Simulation summary

With GW (G0W0 from HSE06), we obtain for SrMg3SnN4 (strontium magnesium tin nitride) (No. 8) (+2.25% equibiaxial strain in (001)) a calculated minimum direct band gap of 2.428 eV.
With r2SCANh+SOC, we obtain for SnWS4 (tin tungsten sulfide) (No. 160) a calculated minimum direct band gap of 1.292 eV.
Calculations on Zr3TiO8 (zirconium titanium oxide) (No. 215) with DFT-HSE06 yield a calculated minimum direct band gap of 5.228 eV.
Calculations on normal spinel MgAl2O4 (-0.8% equibiaxial strain in (111)) with DFT-PBEsol yield a calculated minimum direct band gap of 5.305 eV.
With LMBJ, we obtain for AlSnTe3 (aluminum tin telluride) (No. 162) (biaxially strained by +2% in the (0001) plane, cell otherwise fixed) a calculated minimum direct band gap of 1.001 eV.
Calculations on AgF (P63/mmc) (+2.4% biaxial strain in the (0001) plane) with MS-B86bl (remark: doubtful: the gap is so narrow that the bands may be crossed or inverted) yield a calculated minimum direct band gap of 0.409 eV. When unstrained AgF (Fm-3m) is measured, the smallest direct gap is 4.63 eV (single crystal, direct transition at zone centre).
Calculations on Ba4P2O (Cmce) (-0.5% biaxial strain in the (001) plane) with DFT-HSE06 yield a calculated minimum direct band gap of 1.639 eV, a strain energy Es of 0.298 meV/atom and a mean in-plane normal stress in the tension-positive convention of -0.307 GPa.
Calculations on HfZrO4 (hafnium zirconium oxide) (No. 115) ([001]–[110] shear strain: +3%) with DFT-HSE06 yield a calculated minimum direct band gap of 6.066 eV.
With GAM, we obtain for InGa2N3 (indium gallium nitride) (No. 44) a calculated minimum direct band gap of 0.627 eV.
With r2SCAN+SOC, we obtain for Al3 As1 Ga1 P3 (No. 38) a calculated minimum direct band gap of 1.691 eV.
With DFT-PBEsol, we obtain for GaAl2BN4 (I-4) (-2% biaxial strain in the (001) plane) a calculated minimum direct band gap of 3.114 eV.
With B1WC, we obtain for Ca2PtO4 (calcium platinum oxide) (No. 65) a calculated minimum direct band gap of 3.265 eV.
Calculations on h-BN (+1.5% strain along the [1-100] axis, no transverse cell relaxation) with DFT-HSE06 yield a calculated minimum direct band gap of 5.957 eV. Experimentally, BN (hexagonal (layered), P63/mmc) has a smallest direct gap of 6.42 eV (film, 300 K, photocurrent excitation spectroscopy).
With GW (G0W0 from HSE06), we obtain for kesterite Ag2ZnSnTe4 (+2.25% equibiaxial strain in (001)) a calculated minimum direct band gap of 0.928 eV.
With DD-RSH-CAM, we obtain for N (P42/mnm) (at 3 GPa) a calculated minimum direct band gap of 13.09 eV. As measured, N2 (Pa-3) has an optical gap of 8.5 eV (film, 6 K, VUV absorption).
Calculations on Ge1 Mg1 N2 (No. 166) with DFT-HSE06 yield a calculated minimum direct band gap of 1.946 eV and a directionally averaged hole effective mass (harmonic mean) of 0.937 m0. When Ge1 Mg1 N2 (Pna21) is measured, the band gap is 4.28 eV (film, optical transmittance).
Calculations on Ag2 Ga1 In1 Se1 Te3 (No. 1) (under an applied pressure of 6 GPa) with rev-vdW-DF2 yield a calculated minimum direct band gap of 0.442 eV.
With DFT (LDA), we obtain for Al3 As2 Ga1 P2 (No. 156) a calculated minimum direct band gap of 1.426 eV.
With SCAN+rVV10, we obtain for Sn5CdSe6 (tin cadmium selenide) (No. 12) (constrained to the Sn5GeSe6 lattice) a calculated minimum direct band gap of 0.245 eV.
Calculations on C40 CrSi2 (biaxially strained by -3% in the (0001) plane, cell otherwise fixed) with DD-r2SCANH yield a calculated minimum direct band gap of 1.211 eV. When unstrained CrSi2 (P6222) is measured, the smallest direct gap is 0.67 eV (optical absorption).
Calculations on Sr3As2 (P-3m1) with GLLB-SC yield a calculated minimum direct band gap of 1.964 eV.
With AM05, we obtain for Fr2MgZnI6 (francium magnesium zinc iodide) (No. 164) a calculated minimum direct band gap of 2.166 eV.
With DFT-HSE06, we obtain for Ge1 O6 Sr2 Ti1 (No. 225) a calculated minimum direct band gap of 4.457 eV and a directionally averaged hole effective mass (harmonic mean) of 1.034 m0.
With DFT-HSE06, we obtain for Sb2 Si1 Zn1 (No. 122) (-0.5% equibiaxial strain in (100)) a calculated minimum direct band gap of 1.319 eV, a strain energy Es of 0.404 meV/atom and a mean in-plane normal stress in the tension-positive convention of -0.474 GPa.
With TASK, we obtain for Al1 B1 Ga2 P4 (No. 160) a calculated minimum direct band gap of 1.434 eV.
With DFT-HSE06, we obtain for Li2BaZrO4 (lithium barium zirconium oxide) (No. 121) a calculated minimum direct band gap of 5.841 eV.
Calculations on FeSi-type RuGe with DFT-HSE06 yield a calculated minimum direct band gap of 0.714 eV. In experiments on it, the band gap is 0.15 eV (B20 cubic, ceramic, electrical resistivity).
Calculations on BiSb3Se4Te2 (Pm) with rev-vdW-DF2 yield a calculated minimum direct band gap of 0.152 eV.
With r2SCAN+D3(BJ)-ATM, we obtain for RbCdInBr6 (P312) a calculated minimum direct band gap of 3.276 eV.
With DFT-HSE06, we obtain for Cs2AuGaH6 (cesium gold gallium hydride) (No. 8) (remark: doubtful: it relaxed to a cell whose proportions differ from the given one's by over 8%) a calculated minimum direct band gap of 5.028 eV.
With LC-ωPBE, we obtain for MoO3 (molybdenum oxide) (No. 173) a calculated minimum direct band gap of 9.744 eV. Experiment gives MoO3 (orthorhombic alpha-MoO3, Pnma) a smallest direct gap of 3.2 eV (nanostructure, diffuse reflectance spectroscopy).
Calculations on antifluorite Mg2C with MS2 yield a calculated minimum direct band gap of 1.799 eV.